| compound | space group | system | measured | functional | remark | magnetic moment [μ_B/atom] |
|---|---|---|---|---|---|---|
| manganese hexafluorozirconate (MnZrF6) | R-3, #148 | - | - | PBEsol+SOC | - | 0.6 |
| Fr2RhF5 | P4/mmm, #123 | -3% biaxial strain in the (001) plane | - | PBEsol | - | 0.0 |
| Cu3Au-type Ni3In | - | - | - | WC | - | 0.2 |
| Ba2Er2O5 | C2/m, #12 | +0.75% biaxial strain in the (010) plane | - | PBEsol | - | 0.7 |
| Fe4CoNiB4 | C2/m, #12 | - | - | r2SCAN+rVV10 | - | 1.2 |
| IrCo | Fddd, #70 | - | - | LDA | - | 0.4 |
| CrRh4 | I4/m, #87 | -0.5% uniaxial strain along [100] | - | r2SCAN | - | 0.3 |
| W2MnRu | Fm-3m, #225 | - | - | HSE06 | - | 0.5 |
| NaIrF6 | R-3, #148 | +3% uniaxial strain along [1-100] | - | PBEsol+SOC | - | 0.1 |
| VTe2 | P-6m2 | - | - | LDA+SOC | - | 0.3 |
| Co4HfGa3 | Im-3m, #229 | - | - | HSE06 | - | 0.6 |
| ordered GdMnSi2.5Ge0.5 | Amm2, #38 | - | - | r2SCAN | - | 1.6 |
| Mg4Mn4Si3Ge | I4mm | - | - | HISS | not the ground state | 1.4 |
| Mn2CoAl | F-43m, #216 | +1.5% shear strain between [110] and [001] | unstrained Mn2CoAl (F-43m): saturation moment per atom = 0.5 μB (polycrystal, 5 K, SQUID magnetometry) | optB86b-vdW | doubtful: the run may have ended in a false, metastable or unconverged electronic or spin state | 1.7 |
| ScNb2Mn3 | P4/mmm, #123 | at 2 GPa | - | r2SCAN+SOC | doubtful: the cells may be in different spin or electronic states, so their differences needn't come from the stated change | 0.3 |
| MnPb2 | I4/mcm, #140 | - | - | rev-vdW-DF2 | not the ground state | 1.1 |